When tetragonal ScPt$_6$Cd (space group No. 123) is calculated with r2SCAN+SOC, the atomic volume is 15.9 A^3/atom.
We ran HISS on orthorhombic Nb$_3$Ru$_5$Ni$_4$ (space group No. 47) (-3% biaxial strain in the (100) plane) and found that its atomic volume is 12.7 A^3/atom.
When triclinic Ag$_2$C$_3$S$_3$ (space group No. 2) is calculated with PET-OMAD-S (machine-learned potential), the atomic volume is 17.3 A^3/atom.
We ran PBEsol on KNiRhCl6 (space group P-31m) and found that its atomic volume is 25.2 A^3/atom.
We ran PBEsol on tetragonal WAl$_4$ (space group No. 87) and found that its atomic volume is 15.1 A^3/atom.
We ran HSE06 on monoclinic Sc$_4$STe$_5$ (space group No. 12) and found that its atomic volume is 28.1 A^3/atom.
We ran PBEsol on rhombohedral Mg$_2$Zn$_3$S$_3$Te$_2$ (space group No. 160) and found that its atomic volume is 24.0 A^3/atom.
We ran r2SCAN on Ca5Au4Mg (space group P4/mmm) (+1.2% uniaxial strain along [001]) and found that its atomic volume is 25.1 A^3/atom.
When cubic TaRuPt$_4$ (space group No. 216) is calculated with SevenNet-0 (machine-learned potential), the atomic volume is 16.6 A^3/atom.
We ran PET-OMat-S (machine-learned potential) on monoclinic YInCu$_2$Te$_4$ (space group No. 10) and found that its atomic volume is 28.4 A^3/atom.
We ran rVV10 on C14H14N4O6 (space group P-1) (-1.2% uniaxial strain along [010]) and found that its atomic volume is 8.8 A^3/atom. In the lab, unstrained C14H14N4O6 (P-1) shows a volume of 9.58 Å³/atom (150 K, diffraction).
We ran r2SCAN on tetragonal CrCo$_4$Ga$_3$ (space group No. 123) and found that its atomic volume is 11.6 A^3/atom.
We ran WC on tetragonal LaCuGa$_3$ (space group No. 107) (+1% uniaxial strain along [110]) and found that its atomic volume is 18.9 A^3/atom. In experiments on unstrained LaCuGa3 (I4mm), the volume is 19.17 Å³/atom (293 K, diffraction).
When orthorhombic NbWCoCu (space group No. 25) is calculated with PBEsol, the atomic volume is 13.5 A^3/atom.
We ran PBEsol on triclinic Pd$_2$Au$_5$AgHg (space group No. 2) (P-1 order with 0% unlike pairs) and found that its atomic volume is 16.7 A^3/atom.
When monoclinic La$_3$AsS (space group No. 11) is calculated with PET-MAD-S 1.6 (machine-learned potential), the atomic volume is 29.8 A^3/atom.
When trigonal Nb$_4$V$_2$Mo$_3$ (space group No. 164) is calculated with PBEsol, the atomic volume is 15.7 A^3/atom.
When Al2B4As3PSb2 (space group Cm) (-1.5% uniaxial strain along [010]) is calculated with r2SCAN, the atomic volume is 17.7 A^3/atom.
When tetragonal Al$_2$GeS (space group No. 122) (at 4 GPa) is calculated with PET-OMAD-S (machine-learned potential), the atomic volume is 20.6 A^3/atom.
When cubic Sc$_4$NO$_3$ (space group No. 221) is calculated with r2SCAN, the atomic volume is 11.0 A^3/atom.
When orthorhombic Pt$_3$Al$_5$ (space group No. 65) is calculated with PBEsol, the atomic volume is 14.5 A^3/atom.
When monoclinic GeSi$_{13}$ (space group No. 8) (+1.6% uniaxial strain along [010]) is calculated with PBEsol, the atomic volume is 20.5 A^3/atom.
We ran HSE06+D3(BJ) on orthorhombic C$_4$H$_6$I$_2$N$_2$Zn (space group No. 63) and found that its atomic volume is 16.7 A^3/atom. Experiment gives it a volume of 17.37 Å³/atom (220 K, diffraction).
When monoclinic IrNi$_4$CuAl$_4$ (space group No. 8) (-3% biaxial strain in the (100) plane) is calculated with PET-OMat-S (machine-learned potential), the atomic volume is 11.9 A^3/atom.